Compound, Symmetry, Case, Theory, Remark, Result, lab value
V5Ru4Co, P4/mmm, -, BEEF-vdW, -, mean density of states in a window of roughly ±0.2 eV centred on E_F 1.444 states/eV per atom; spin polarization around the Fermi energy 25.46 %; maximum atom-resolved spin moment 1.296 μB, -
D019 Fe3Ga, P63/mmc, -1.5% biaxial strain in the (0001) plane, PBEsol+SOC, -, net spin moment 1.56 μB per atom, -
hexagonal WSi2, -, "+2% uniaxial strain along [0001], other dimensions held", DFT-HSE06, -, calculated smallest valence-to-conduction band gap at the same k-point 1.122 eV; median energy of optical excitations 3.850 eV, -
CrB-type NbB, -, +2% biaxial strain in the (010) plane, DFT-PBEsol, -, mean density of states in a window of roughly ±0.2 eV centred on E_F 0.234 states/eV per atom; mean Fermi speed 5.676 10⁵ m/s; E_strained − E_unstrained 16.99 meV atom⁻¹; direction-averaged in-plane stress σ_ip (positive for tension) 11.95 GPa, -
SrY3Mg4, P4/mmm, on the lattice of SrCa3Mg4, DFT-r2SCAN, -, bulk modulus K 26 GPa, -
V7Rh, Im-3m, -, DFT-HSE06, without LO-TO splitting, ω_max(Γ) 304 cm-1, -
C4Se6, P21/c, -, rVV10, -, density 3.890 g/cm3; mean NN distance 1.765 angstrom; lattice constant a 6.513 angstrom; cell length b 6.549 angstrom; unit-cell edge length c 10.76 angstrom; β (conventional cell) 104.0 deg, -
Sc2HfZr2Co2, P1, -, DFT-HSE06, -, mean density of states in a window of roughly ±0.4 eV centred on E_F 0.826 states/eV per atom, -
FePd8Cu2, C2/m, "+2% biaxial strain in the (001) plane, other dimensions held", DFT-PBEsol, -, mean density of states in a window of roughly ±0.4 eV centred on E_F 1.042 states/eV per atom; spin polarization around the Fermi energy -18.43 %; maximum atom-resolved spin moment 3.396 μB; direction-averaged in-plane stress σ_ip (positive for tension) 7.776 GPa, -
Co2Fe5Ni5, C2/m, -, DFT-HSE06, -, calculated band gap 0.00 eV, -
La4TaAs2Te, P2/m, -, DFT-r2SCAN, -, heat of formation -0.87 eV atom⁻¹, -
Ru4RhNi, P3m1, -, PET-OMat-S (machine-learned potential), -, heat of formation 0.06 eV atom⁻¹, -
CdAg3, Pm-3m, -, SOGGA, -, heat of formation -0.06 eV atom⁻¹, -
MgPb2Sn2S5, R3m, -, mBEEF, doubtful: it includes the strain energy of another functional's geometry, heat of formation -0.62 eV atom⁻¹, -
Al2SnGeO7, Cm, -, SG4, -, hole conductivity effective mass (directional harmonic mean) 2.810 mₑ, -
rock-salt CoO, -, +1.6% biaxial strain in the (110) plane, PBEsol+SOC, not the ground state, mean density of states in a window of roughly ±0.2 eV centred on E_F 1.862 states/eV per atom; maximum atom-resolved spin moment 2.347 μB; maximum absolute local orbital moment 0.158 μB, "unstrained CoO (Fm-3m): ordered moment = 3.864 μB (for Co, 100 K, neutron powder diffraction)"
C5H4N2O2, P21/m, -3% uniaxial strain along [010], r²SCAN+D3(BJ)-ATM, doubtful, CBM effective mass 3.10 mₑ, -
Nb3ZrBi2P2, P3m1, -, DFT-PBEsol, -, heat of formation -0.61 eV atom⁻¹, -
Y3TiCo8, R3m, at 5 GPa, DFT-r2SCAN, doubtful, mean atomic volume 14.1 A^3/atom, -
C15 LaOs2, Fd-3m, -, PBEsol+U, -, mean density of states in a window of roughly ±0.2 eV centred on E_F 1.254 states/eV per atom, -
rhombohedral KNbO3, R3m, -2% biaxial strain in the (10-10) plane, DFT-PBEsol, -, mean atomic volume 12.6 A^3/atom, unstrained KNbO3 (P4mm): volume = 12.98 Å³/atom (diffraction)
3R-Nb2CS2, -, +0.8% uniaxial strain along [11-20], r²SCAN+D3(BJ), -, unit-cell edge length c 25.39 angstrom; density 5.493 g/cm3; mean NN distance 2.332 angstrom; minimum first-shell distance around Nb 2.230 angstrom; maximum distance from Nb to its first-shell neighbors 2.487 angstrom; average Poisson strain -0.211 %, "unstrained Nb2CS2 (R-3m): a = 3.274, c = 25.465 Å (diffraction)"
YPd2Al3, P6/mmm, -, r²SCAN-L, -, mean density of states in a window of roughly ±0.2 eV centred on E_F 0.425 states/eV per atom, -
Na2BePbP2, P3m1, "-3% biaxial strain in the (0001) plane, other dimensions held", DFT-HSE06, -, calculated smallest valence-to-conduction band gap at the same k-point 0.977 eV; E_strained − E_unstrained 19.15 meV atom⁻¹; direction-averaged in-plane stress σ_ip (positive for tension) -4.911 GPa, -